DFT results

* BiLiSe3 in R-3c, No. 167, on the lattice of LiNbSe3: r²SCAN average nearest-neighbor distance 2.357 angstrom, ⟨dNN⟩ (Bi site, 6-fold coordination) 2.657 angstrom
* KNbO3 (potassium niobate) in C2/m, No. 12: PET-OMat-S+D3(BJ) (machine-learned potential) (remark: without LO-TO splitting) top zone-centre optical mode 717 1/cm [lab value: KNbO3 (orthorhombic perovskite, Amm2): highest zone-centre phonon 600 cm⁻¹ (ceramic, 300 K, Raman)]
* SnGeS4 in P-3m1, No. 164: HSE06@PBE calculated minimum vertical band gap 1.786 eV
* spinel CdCr2S4 in Fd-3m: PET-OMat-S (machine-learned potential) atomic volume 19.6 Å3/atom [lab value: volume 19.05 Å³/atom (diffraction)]